DFT results

compound  symmetry  system  measured  theory  remark  result
cubic CoRuV₆  Pm3̄, cubic  Ni_Co, sublattice concentration 1/4  -  MACE-MPA-0 (machine-learned potential)  -  substitution energy 0.09 eV
tetragonal InAgZr₂  P4/mmm, tetragonal  -  -  r²SCAN+SOC  -  density of states within about 0.4 eV of the Fermi level 0.763 states/eV per atom
Ba2ZnGa4Ge3  P-4m2  neutral Ba vacancy, 30-atom cell  -  HISS  -  density of states within about 0.4 eV of the Fermi level 0.256 states/eV per atom
tetragonal Co₄RuZr₅(1 1 0) surface  P4/mmm, tetragonal  6.7 Å slab  -  GGA-PBEsol  -  surface energy 1.87 J/m²
Re2SSe2Te  P-1  sheet, 2 layers  -  rVV10  -  calculated band gap 0.95 eV
chalcopyrite CuInS2  I-42d  Pt substituting for Cu, 25% Pt  -  r²SCAN  -  lattice constant c 11.35 Å; mean distance from the doped site to its 4 nearest neighbours 2.378 Å; change in volume per atom 1.279 %
monoclinic NbYO₄(0 1 0) surface  P2/c, monoclinic  16.2 Å slab  -  BLYP  doubtful: it includes the strain energy of another functional's geometry  surface energy 1.06 J/m²
orthorhombic TiCaO₃  Pnma, orthorhombic  Ta_Ti, 25% Ta-doped  -  PBEsol+U  doubtful  net spin moment of the cell 0.314 μB; largest spin moment on one atom 0.091 μB
monoclinic GaAl₂Zr₆N₃  C2/m, monoclinic  -  -  PET-OMat-S (machine-learned potential)  -  bulk modulus 123 GPa
monoclinic Al₂Ca₃Ge₄  C2/m, monoclinic  -  -  PET-OMat-S (machine-learned potential)  -  bulk modulus 48 GPa
HfSnS3Se  P-1  As substituting for S (site 1 of 3), 1 in 12  -  r²SCAN+rVV10  -  substitution energy 2.22 eV
orthorhombic PtCaH₄(1 0 0) surface  Immm, orthorhombic  7.7 Å slab  -  GGA-PBEsol  -  electron affinity 3.74 eV
tetragonal MoTaN  P4/nmm, tetragonal  Re_Ta, sublattice concentration 1/8  -  HSE  -  substitution energy 3.54 eV
chalcopyrite ZnSnAs2  I-42d  W substituting for Zn, 1 in 8  -  HSE  -  calculated gap between filled and empty levels 0.000 eV
monoclinic CdSbO₂Cl(0 1 0) surface  P2₁/m, monoclinic  8.0 Å slab  -  r²SCAN  -  calculated band gap 2.81 eV
tetragonal Al₃Cu₂Pt₃  P4mm, tetragonal  Cu_Al (q = 0) (next to 6 Al, 4 Cu and 2 Pt), supercell size: 32 atoms, reference: pure elements  -  HSE  doubtful: it includes the strain energy of another functional's geometry  defect formation energy 0.14 eV
triclinic Ru₇Ba₂O₁₈  P1̄, triclinic  Co_Ru (site 3 of 4), sublattice concentration 1/7  -  SOGGA  doubtful: it includes the strain energy of another functional's geometry  substitution energy 0.72 eV
trigonal Cu₃AgTi₂  P3m1, trigonal  Zn_Ag, sublattice concentration 1/9  -  GGA-PBEsol  -  substitution energy -0.62 eV
Sc3Ni2In4  P-6  neutral Ni vacancy (9-fold site), 27-atom cell, from the pure elements  -  r²SCAN  -  defect formation energy 1.55 eV
orthorhombic NiBaO₂  Cmcm, orthorhombic  -  volume = 15.66 Å³/atom (diffraction)  r²SCAN+rVV10  -  volume 15.4 Å³ per atom
monoclinic PtCo₃Pd₄Fe  Cm, monoclinic  -  -  GGA-PBEsol  -  volume 13.1 Å³ per atom
orthorhombic NbZrO₄F  P222₁, orthorhombic  La_Zr, sublattice concentration 1/4  -  mTASK  -  net spin moment of the cell 1 μB; largest spin moment on one atom 0.141 μB
tetragonal IrYSi₃  I4mm, tetragonal  Ge_Si (5-fold site), sublattice concentration 1/15  -  HSE  -  density of states within about 0.4 eV of the Fermi level 0.226 states/eV per atom
CuAl₂  -  (010) surface slab, slab thickness ca. 8 Å, Miller indices {110} in the underlying cubic lattice, Ni substitution at the outermost Cu positions  -  r²SCAN  -  density of states within about 0.2 eV of the Fermi level 0.341 states/eV per atom
trigonal Ga₆As₅Sb  P3m1, trigonal  Ge_Sb, sublattice concentration 1/4  -  r²SCAN  doubtful: the moment doesn't fit the electron count, so bands are partly filled on this k-mesh  net spin moment of the cell 0.556 μB; largest spin moment on one atom 0.065 μB
CrB-type AlHf(1 1 0) surface  -  12.3 Å slab  -  r²SCAN  -  surface energy 2.32 J/m²
cubic ordered Ba₀.₅Sr₀.₅Hf₀.₅Zr₀.₅O₃  F4̄3m, cubic  -  -  HSE  -  calculated band gap 4.83 eV
FeMn₃  -  (0001) surface slab, ~12 Å thick ({0001} of the parent hexagonal lattice), outermost Fe replaced by Sn  -  HISS  -  calculated band gap 0.00 eV
monoclinic AlPt₆Y₂  C2/m, monoclinic  -  -  r²SCAN  -  volume 18.0 Å³ per atom
V2Fe3Al  P4/mmm  (110) surface, 8.0 Å film  -  PBEsol+DMFT  -  largest lasting moment of a d shell in the paramagnet 0.321 μB; largest instantaneous moment of a d shell 1.916 μB; mass enhancement of the quasiparticles 1.400
orthorhombic ZnSiN₂  -  vanadium replacing Si, sublattice concentration 1/8  -  GGA-PBEsol  -  substitution energy 1.97 eV
tetragonal Al₄V₂Y(1 0 1) surface  I4/mmm, tetragonal  4.1 Å slab  -  r²SCAN  -  mean distance to the nearest neighbour 2.523 Å; distance between the film's outermost nuclei 2.509 Å; shortest distance between two atoms 2.046 Å